Calculated properties

When NiRh6Al5 [#65] is calculated with r2SCAN meta-GGA, the net magnetic moment is 0.0 μB per atom.
When Sc6Ni2Zn [#71] is calculated with r2SCAN meta-GGA, the net magnetic moment is 0.0 μB per atom.
When RhVTe4 [#8] is calculated with r2SCAN+rVV10, the net magnetic moment is 0.0 μB per atom.
We ran r2SCAN+U+rVV10 on Tl3Mn2Cl2F5 [I4/mmm] and found that its net magnetic moment is 0.0 μB per atom.
When La5Re2O12 [C2/m] is calculated with r2SCAN meta-GGA, the net magnetic moment is 0.0 μB per atom.
We ran r2SCAN+rVV10 on Rb2NaZnBi2 [Ibam] and found that its net magnetic moment is 0.1 μB per atom.
When ZnCrP2O7 [#14] is calculated with r2SCAN+U, the net magnetic moment is 0.0 μB per atom.
We ran r2SCAN meta-GGA on MnRhP [Pnma] and found that its net magnetic moment is 1.1 μB per atom. In the lab, MnRhP (P-62m) shows a saturation moment per atom of 1 μB (4.2 K, magnetization).
We ran r2SCAN+rVV10 on CrVS4 [#187] and found that its net magnetic moment is 0.2 μB per atom.
We ran r2SCAN+U on NiSeO2 [#6] and found that its net magnetic moment is 0.0 μB per atom.
We ran r2SCAN meta-GGA on gadolinium hexaboride [#221] and found that its net magnetic moment is 0.0 μB per atom.
When FrAmF6 [#148] is calculated with r2SCAN meta-GGA, the net magnetic moment is 0.5 μB per atom.